Calculated properties

Calculations on SiO2 (space group P6422) (+1.2% uniaxial strain along [1-100]) with non-SCC DFTB (tight binding) yield an E_strain of 0.725 meV atom⁻¹ and an axial stress under uniaxial loading (tensile positive) of 1.507 GPa.
With r²SCAN, we obtain for Fe4InAlB4 (space group Cmmm) (remark: not the ground state) a near-Fermi-level density of states (DOS, window half-width ≈ 0.2 eV) of 0.170 states/eV per atom, a near-EF spin polarization of 34.76 % and a largest local magnetic moment (spin contribution) of 1.616 Bohr magnetons.
Calculations on Ti₃Ir₃Ge₂Si (space group P3) with MACE-MPA-0 (machine-learned potential) (remark: doubtful) yield a lowest zone-centre optic mode frequency (negative when imaginary) of 52.15 cm⁻¹.
Calculations on Sn4Ge4SeTe7 (space group Cm) (-2.25% biaxial strain in the (100) plane) with GGA-PBEsol yield an E_strain of 6.545 meV atom⁻¹ and a direction-averaged in-plane stress σip (positive for tension) of -1.613 GPa.
Calculations on MgZn₂O₃ (space group P3m1) (biaxial ε∥ = +1.5%, (101̄0) plane) with DFT-LDA yield a directionally averaged hole effective mass (harmonic mean) of 0.769 m₀.
With DFT-LDA, we obtain for HfZrN2 (space group P4/nmm) (-3.6% biaxial strain in the (110) plane) a near-Fermi-level density of states (DOS, window half-width ≈ 0.4 eV) of 0.287 states/eV per atom.
With HSE06@PBE, we obtain for a sheet of BiSbS3 (-0.8% biaxial strain in its plane) (remark: doubtful) a CBM depth below vacuum of 5.04 eV.
Calculations on Pb₇Bi₄Se₁₃ (space group C2/m) (-0.5% uniaxial deformation along [100]) with DFT-LDA yield a volume per atom of 27.5 Å³ per atom. When unstrained Pb7Bi4Se13 (C2/m) is measured, the volume is 28.80 Å³/atom (300 K, diffraction).
Calculations on rock-salt magnesium monosulfide (biaxial ε∥ = +2.25%, (111) plane) with TASK yield an effective mass of electrons of 0.39 m₀.
Calculations on Mg₄HfTiO₈ (space group P222₁) (biaxial ε∥ = +1.6%, (001) plane) with r²SCAN yield an E_strain of 3.561 meV atom⁻¹ and a direction-averaged in-plane stress σip (positive for tension) of 3.339 GPa.
Calculations on Be₂YN₂Cl (space group P6̄m2) with GGA-PBEsol yield an effective mass of electrons of 1.03 m₀.
Calculations on Nb₂WCN₂ (space group Ima2) with SevenNet-l3i5 (machine-learned potential) yield a ΔHf of -0.58 eV per atom.
Calculations on NaV₂Cr₃O₈ (space group Cm) with PBE+U yield a lattice parameter a of 10.52 Å, a lattice parameter b of 6.100 Å, a lattice parameter c of 6.108 Å and a lattice parameter β (conventional cell) of 125.3 °.
With CHGNet 0.3.0 (machine-learned potential), we obtain for SrCdO2 (space group P4/mmm) a volume per atom of 16.2 Å³ per atom.
With GGA-PBEsol, we obtain for iron thiochromite (FeCr₂S₄) (space group Fd3̄m) a lattice parameter a of 9.696 Å, a density of 4.198 g/cm3, a mean nearest-neighbour (NN) spacing of 2.257 Å, a min. Fe–1NN distance of 2.217 Å and a longest center-to-vertex distance in the Fe coordination polyhedron of 2.217 Å. In the lab, it shows a = 9.966 Å (daubreeite, spinel type, 298 K, X-ray diffraction) and a density of 3.842 g/cm³ (daubréelite, X-ray).
Calculations on Sc₂InAl₃Mg₃O₁₂ (space group Cm) (biaxial ε∥ = +1%, (001) plane) with r²SCAN (remark: doubtful) yield a directionally averaged hole effective mass (harmonic mean) of 2.374 m₀.
With GGA-PBEsol, we obtain for Li4SnCO6 (space group C2) (at 16 GPa) a volume per atom of 8.9 Å³ per atom.
Calculations on Rb5CuSe3 (space group P-62m) (+1% biaxial strain in the (11-20) plane) with GGA-PBE yield an E_strain of 0.428 meV atom⁻¹ and a direction-averaged in-plane stress σip (positive for tension) of 0.164 GPa.
With PET-MAD-S 1.6 (machine-learned potential), we obtain for ScAl₃N₄ (space group Pm3̄m) (+1% uniaxial deformation along [110]) an E_strain of 1.367 meV atom⁻¹ and an axial stress under uniaxial loading (tensile positive) of 4.770 GPa.
With PET-OMat-S (machine-learned potential), we obtain for MnPt₆Ni₅ (space group P4/mmm) (biaxial ε∥ = -1%, (001) plane) an E_strain of 2.828 meV atom⁻¹ and a direction-averaged in-plane stress σip (positive for tension) of -3.580 GPa.
With GGA-PBEsol, we obtain for Ga₅AlN₂P₄ (space group Cm) (-2% uniaxial deformation along [010]) a lattice parameter a of 13.60 Å, a lattice parameter b of 3.548 Å, a lattice parameter c of 8.607 Å, a density of 4.381 g/cm3, a mean nearest-neighbour (NN) spacing of 2.123 Å and a min. N–1NN distance of 1.971 Å.
With HSE, we obtain for ST12 germanium (+0.75% uniaxial deformation along [110]) (remark: doubtful: the step to a band edge, which was taken from another method's bands, may not hold here) a calculated direct band gap of 0.685 eV.
Calculations on MoSTe (space group R3m) with PET-MAD-S 1.6+D3(BJ) (machine-learned potential) yield a lowest zone-centre optic mode frequency (negative when imaginary) of 159.6 cm⁻¹.
With GGA-PBEsol, we obtain for B1 rubidium bromide (biaxial ε∥ = +1.5%, (110) plane) (remark: without LO-TO splitting) a highest-frequency Γ mode without LO–TO splitting of 89 cm⁻¹. Measurements on RbBr (Fm-3m) find a highest zone-centre phonon of 88 cm⁻¹ (film, far-infrared transmission).
Calculations on Ga₂AlPAs₂ (space group Imm2) (biaxial ε∥ = -1%, (001) plane) with HSE06@PBE yield a calculated E_gap of 1.89 eV.
Calculations on Nb₈CN₇ (space group C2/m) (+1% uniaxial deformation along [100]) with LAK yield a near-Fermi-level density of states (DOS, window half-width ≈ 0.4 eV) of 0.261 states/eV per atom.
Calculations on WMoS₄ (space group P6̄m2) with PBE+D3(BJ) yield a volume per atom of 17.3 Å³ per atom.
Calculations on Hf₃ZrO₈ (space group Amm2) (ε = +2% along [001], all other strain components zero) with GLLB-SC yield a calculated E_gap of 7.72 eV.
With GGA-PBEsol, we obtain for WNb₂VO₈ (space group Pm) (+3% uniaxial deformation along [100]) a near-EF spin polarization of 21.40 %, a largest local magnetic moment (spin contribution) of 1.211 Bohr magnetons, an E_strain of 5.023 meV atom⁻¹ and an axial stress under uniaxial loading (tensile positive) of 4.992 GPa.
With GGA-PBE, we obtain for ZrNb₂MoN₄ (space group Cm) (biaxial ε∥ = +2%, (100) plane) a calculated E_gap of 0.00 eV.
Calculations on Ni₂Cu₅ (space group R3̄m) (biaxial ε∥ = -1.2%, (0001) plane) with SevenNet-0 (machine-learned potential) yield an E_strain of 2.638 meV atom⁻¹ and a direction-averaged in-plane stress σip (positive for tension) of -3.251 GPa.
With SCAN, we obtain for AuAg₃ (space group R3̄m) (remark: doubtful: it includes the strain energy of another functional's geometry) a ΔHf of -0.02 eV per atom.